Simulation summary

## LuV3O9 (P21/m)
PBE+U results
maximum spin magnetic moment on a single atom: 0.000 Bohr magnetons

## MgSnO2 (P4mm), on the lattice of CdSnO2
DFT-PBE results
calculated E$_g$ (direct): 1.800 eV

## SrCaCo2O4 (I4/mmm), +1.5% biaxial strain in the (110) plane, other dimensions held
DFT-PBE results
density of states within about 0.2 eV of the Fermi energy: 0.663 states/eV per atom
spin polarization ratio near the Fermi energy: -77.41 %
maximum spin magnetic moment on a single atom: 1.822 Bohr magnetons
E$_{strained}$ − E$_{unstrained}$: 3.895 meV/atom
mean in-plane stress (negative in compression): 3.298 GPa

## C (Fd$\bar{3}$m), uniaxial strain ∥ [110]: -1.5%
DFT-r2SCAN results
E$_{strained}$ − E$_{unstrained}$: 4.869 meV/atom
tension-positive uniaxial stress: -18.72 GPa

## Sr$_2$ZrTiO$_6$ (Amm2)
rigid-ion Morse (force field) results
remark: doubtful; without LO-TO splitting
highest optical phonon frequency at Γ: 963 1/cm

## ordered Sc$_{0.5}$In$_{0.5}$N (P4/mmm)
DFT (LDA) results
CBM effective mass: 0.09 m₀

## hexagonal BaTiO$_3$, +2% [0001] uniaxial strain, lateral dimensions fixed
DFT-PBE results
mean nearest-neighbour (NN) spacing: 2.171 angstrom
minimum first-shell distance around O: 1.984 angstrom
longest O–neighbour distance in the first coordination sphere: 2.016 angstrom

## K$_2$MgHfO$_4$ (C2/m), uniaxial strain ∥ [001]: -1%
DFT-PBE results
remark: doubtful
direction-averaged hole mass m$_h$ (harmonic mean): 2.041 m₀

## SnSiO4 (P21)
HSE06@PBE results
calculated E$_g$ (direct): 4.415 eV

## HfZr$_2$SiO$_8$ (I$\bar{4}$), under 10 GPa pressure
WC results
remark: doubtful
CBM effective mass: 1.42 m₀

## WMo$_2$N$_3$ (P$\bar{3}$m1), uniaxial strain ∥ [1$\bar{1}$00]: -2%
DFT-PBEsol results
density of states within about 0.4 eV of the Fermi energy: 0.453 states/eV per atom
E$_{strained}$ − E$_{unstrained}$: 6.882 meV/atom
tension-positive uniaxial stress: -11.20 GPa

## InAg7S4 (C2/m)
DFT (LDA) results
remark: doubtful: the gap is so narrow that the bands may be inverted
CBM effective mass: 0.14 m₀

## Mg$_4$As$_2$O$_9$ (P$\bar{3}$c1), P$\bar{3}$c1 chemical order, 50% hetero-pairs
HSE06+D3(BJ)-ATM results
calculated E$_g$ (direct): 4.933 eV

## B1 CdTe, uniaxial strain ∥ [110]: -0.75%
DFT (LDA) results
density of states within about 0.2 eV of the Fermi energy: 0.473 states/eV per atom
mean magnitude of the group velocity on the Fermi surface: 5.705 10⁵ m/s

## Na$_2$La$_2$V$_3$O$_{10}$ (I4/mmm)
DFT-r2SCAN results
net spin moment: 0.18 μB per atom

## MoAl$_3$ (I4/mmm)
PET-OMat-S (machine-learned potential) results
cell volume per atom: 15.2 Å³ per atom
experiment: MoAl3 (Cm): volume 15.11 Å³/atom (diffraction)